First-principles data

Crystal & Space group & Functional & Remark & Result & measured \\
\hline
LaYO2Se & P21/m, #11 & r²SCAN & - & computed minimum direct band gap 3.26 eV & - \\
ZrW2O8 & P-3m1 & GW (G₀W₀@r2SCAN) & - & computed minimum direct band gap 5.86 eV; Z_VBM 0.75; quasiparticle weight at the conduction band minimum 0.81; bandgap calculated with spin–orbit coupling (SOC) 5.72 eV; computed minimum direct band gap with spin-orbit coupling 5.72 eV & ZrW2O8 (P213): band gap 4.0 eV, optical gap 4.0 eV (at an unstated temperature) \\
NaC2O2 & P21/c, #14 & HSE & - & computed minimum direct band gap 4.06 eV; bandgap calculated with spin–orbit coupling (SOC) 4.06 eV & - \\
Ba2LaNbO6 & P21/c & HSE & - & computed minimum direct band gap 4.67 eV; bandgap calculated with spin–orbit coupling (SOC) 4.58 eV & - \\
RbCrF4 & C2/c & HSE & - & computed minimum direct band gap 5.02 eV & - \\
Pu3Cl7F & Cm, #8 & HSE & - & computed minimum direct band gap 0.19 eV & - \\
calcium zinc cobalt fluoride (CaZnCoF6) & P-31c, #163 & HSE & - & computed minimum direct band gap 5.16 eV & - \\
DySBr & Pmmn, #59 & HSE & 4f levels left out & computed minimum direct band gap 3.75 eV & - \\
K3WOS3Cl & Pca21 & HSE & - & computed minimum direct band gap 3.41 eV; bandgap calculated with spin–orbit coupling (SOC) 3.39 eV; computed minimum direct band gap with spin-orbit coupling 3.39 eV & - \\
Cs2Ce(AsO4)2 & I41/amd & HSE & - & computed minimum direct band gap 3.05 eV; bandgap calculated with spin–orbit coupling (SOC) 2.93 eV; computed minimum direct band gap with spin-orbit coupling 2.93 eV & - \\
K2ZrTeO6 & Fm-3m, #225 & HSE & - & computed minimum direct band gap 4.19 eV; bandgap calculated with spin–orbit coupling (SOC) 4.16 eV; computed minimum direct band gap with spin-orbit coupling 4.20 eV & - \\
RbCuTiSe2S & Cmcm, #63 & HSE & - & computed minimum direct band gap 0.40 eV; bandgap calculated with spin–orbit coupling (SOC) 0.38 eV; computed minimum direct band gap with spin-orbit coupling 0.38 eV & - \\